formula  symmetry  system  functional  remark  result  measured
RuBiFe2O6  R3, no. 146  -  hybrid DFT (HSE06)  doubtful  theoretical Eg 0.00 eV  -
K3P  P63/mmc  +5.4% shear strain between [1-100] and [0001]  PBE+D3  doubtful: the gap is so narrow that the bands may be inverted  conduction-band effective mass 0.11 m_e  -
Cr3AgN  P-4m2, no. 115  -  DFT-PBEsol  -  net magnetic moment μ 0.00 μ_B/atom  -
InGaAlN3  Cc, no. 9  -  DFT (LDA)  doubtful: it includes the strain energy of another functional's geometry  E_rel (reference: Cm ordering, 71% unlike pairs) -0.536 meV per atom  -
Li4AsH  I4_1/a, no. 88  -  r2SCAN+D3(BJ)-ATM  -  average volume per atom 14.7 Å³/atom  -
Fe2CoNi  P4/mmm, no. 123  -  PET-OMat-S (machine-learned potential)  -  formation enthalpy 0.01 eV/atom  -
ordered Cd0.5Zn0.5Te  P3m1, no. 156  -  optB88-vdW  -  directionally averaged hole effective mass (harmonic mean) 0.189 m_e  -
Rb3Au3Sb2  R-3m, no. 166  -1.5% uniaxial deformation along [0001]  DFT-PBE  -  lattice parameter along the a axis 6.704 Å; lattice constant c 21.65 Å; density ρ 6.448 g cm⁻³; mean nearest-neighbor separation 3.070 Å; smallest first-neighbour distance of antimony 2.679 Å; longest Sb bond length in the first coordination shell 2.679 Å  unstrained Rb3Au3Sb2 (R-3m): a = 6.443, c = 21.69 Å (cell listed by Materials Cloud)
SnS  -  2D slab  DFT-PBEsol  doubtful  E_vac − E_VBM 6.67 eV  -
ordered W0.5Mo0.5As0.5P0.5  Pmm2, no. 25  +3% uniaxial deformation along [010]  DFT-PBE  -  lattice parameter along the a axis 3.253 Å; lattice parameter b 13.58 Å; lattice constant c 5.644 Å; density ρ 10.28 g cm⁻³; mean nearest-neighbor separation 2.511 Å; smallest first-neighbour distance of tungsten 2.467 Å  -
TiNi5  F-43m, no. 216  -  DFT-PBE  -  D(E) averaged from about 0.2 eV below to about 0.2 eV above EF 1.029 states/eV per atom  -
GaAl5As6  Pmm2, no. 25  uniaxially strained by +2% along [010], zero transverse strain  DFT (LDA)  -  conduction-band effective mass 0.16 m_e  -
Ti3ReS8  Pmm2, no. 25  in the Mo3ReS8 lattice  DFT-PBE  -  D(E) averaged from about 0.4 eV below to about 0.4 eV above EF 0.349 states/eV per atom  -
WReSe4  P21/m  -  PET-OMAD-S (machine-learned potential)  doubtful: it includes the strain energy of another functional's geometry  formation enthalpy -0.40 eV/atom  -
MoSeS  P-3m1, no. 164  (0001) plane strained biaxially by +1.2%  PBE+D3(BJ)  -  static relative permittivity 14.1  -
ordered WSe1.5Te0.5  P3m1, no. 156  -  DFT (LDA)  doubtful: it includes the strain energy of another functional's geometry  formation enthalpy -0.46 eV/atom  -
GaBP2  P3m1, no. 156  (0001) plane strained biaxially by +2%  DFT-PBEsol  -  min. optical phonon freq. at Γ (imag. as negative) 115.8 cm^-1  -
MoSe2  -  2D slab  GFN1-xTB (tight binding)  -  theoretical direct gap Eg,dir 1.302 eV  -
β-NaFeO2-type MgSiN2  -  -  PBEsol+D3  -  directionally averaged hole effective mass (harmonic mean) 1.401 m_e  -
CoCrGe2  P21  -2% uniaxial strain along [001]  PET-OMat-S (machine-learned potential)  -  strain energy per atom 2.899 meV per atom; σ_uniaxial (tensile > 0) -3.636 GPa  -
Fe6CoNi5  P4/mmm  +1% biaxial strain in the (001) plane  DFT-PBEsol  -  strain perpendicular to the (001) plane -1.155 %  -
ordered LiTa0.5Nb0.5O3  P4/m, no. 83  -  DFT-PBEsol  -  formation enthalpy -2.64 eV/atom  -
δ-WN  P-6m2  +3% biaxial strain in the (0001) plane  WC  -  average volume per atom 10.5 Å³/atom  unstrained WN (P-6m2): volume = 10.23 Å³/atom (diffraction)
SiPb  I-4m2  -  PET-MAD-S 1.6 (machine-learned potential)  -  average volume per atom 24.5 Å³/atom  -
ordered Si0.125Ge0.875  P-43m, no. 215  (110) plane strained biaxially by +2%  DFT (r2SCAN)  doubtful: the gap is so narrow that the bands may be crossed or inverted  theoretical Eg 0.10 eV  -
AuIn  P4/mmm, no. 123  initial space group Cmmm  DFT-PBE  -  average volume per atom 21.3 Å³/atom  -
α-GaN  -  -  GFN1-xTB (tight binding)  -  B0 98 GPa  bulk modulus = 188 GPa (hexagonal)
LaPrCF  R3m, no. 160  -  rSCAN  -  net magnetic moment μ 0.52 μ_B/atom  -
WGeSi  Cmcm, no. 63  (010) plane strained biaxially by -1%  DFT (r2SCAN)  -  average volume per atom 14.0 Å³/atom  -
RuCo3Si8  R-3m, no. 166  P = 4 GPa  DFT (LDA)  -  theoretical Eg 0.00 eV  -
K3BiO3  P2_13, no. 198  (111) plane strained biaxially by -2.25%  HSE06+D3(BJ)  -  theoretical Eg 4.43 eV  -
GeSiN2O  Cc, no. 9  -  DFT (LDA)  doubtful  directionally averaged hole effective mass (harmonic mean) 4.778 m_e  -